| formula | space group | method | ΔEf [eV per atom] | measured |
|---|---|---|---|---|
| Rb2MnSe3 | Cmcm | r2SCAN | -1.05 | - |
| Co₅Ir₃ | C2/c, no. 15 | r2SCAN | 0.03 | - |
| Mg₂N₂Sr | P-3m1, no. 164 | r2SCAN | -0.87 | - |
| Sb3O4F | P21/c | r2SCAN | -1.60 | - |
| Ba₃O₇Ru₂ | I4/mmm, no. 139 | r2SCAN | -2.19 | - |
| MgO₆Sb₂ | P4₂/mnm, no. 136 | r2SCAN | -1.95 | formation enthalpy = -1733 kJ/mol (at 298 K, from the Gibbs energy and entropy) |
| MoZn₇ | Fm-3m, no. 225 | r2SCAN | -0.02 | - |
| Ca₂FP | P2/m, no. 10 | r2SCAN | -2.27 | - |
| As₄Th₃Y | Pm-3m, no. 221 | r2SCAN | -1.65 | - |
| beta-HgS | - | r2SCAN+rVV10 | -0.20 | formation enthalpy = -46.7 kJ/mol (298.15 K, critically selected value) |
| Co₅Ge₃ | C2/c, no. 15 | r2SCAN | 0.00 | - |
| Rb3SeF | Pm-3m | r2SCAN+rVV10 | -1.93 | - |
| PdS₂Th | P3m1, no. 156 | rev-vdW-DF2 | -1.46 | - |
| BiCaLi | Pnma, no. 62 | HSE06 | -0.93 | - |
| O₄SeTe | Ima2, no. 46 | r2SCAN | -0.90 | - |
| Rb2LiSbCl6 | Fm-3m | r2SCAN | -1.75 | - |
| perovskite CaO₃Ru | - | r2SCAN | -2.09 | - |
| Cd2ZnSe3 | Cmc21 | r2SCAN | -0.79 | - |
| MgP₄Si₂Zn | I-4, no. 82 | HSE06 | -0.43 | - |
| BaMg2Se3 | Immm | r2SCAN+rVV10 | -1.75 | - |
| Al₃H₂KO₁₂Si₃ | Cc, no. 9 | r2SCAN | -2.83 | Al3H2KO12Si3 (C2/c): formation enthalpy = -5976.7 kJ/mol, or -2.9497 eV/atom (298.15 K) |
| NaO₂Rh | P6₃/mmc, no. 194 | r2SCAN+rVV10 | -1.36 | - |
| AlO₃Si | P-31m, no. 162 | r2SCAN | -2.94 | - |
| MgSO4·H2O | C2/c | r2SCAN+rVV10 | -1.84 | formation enthalpy = -1610 kJ/mol for MgSO4(H2O)1 (monoclinic, 298 K) |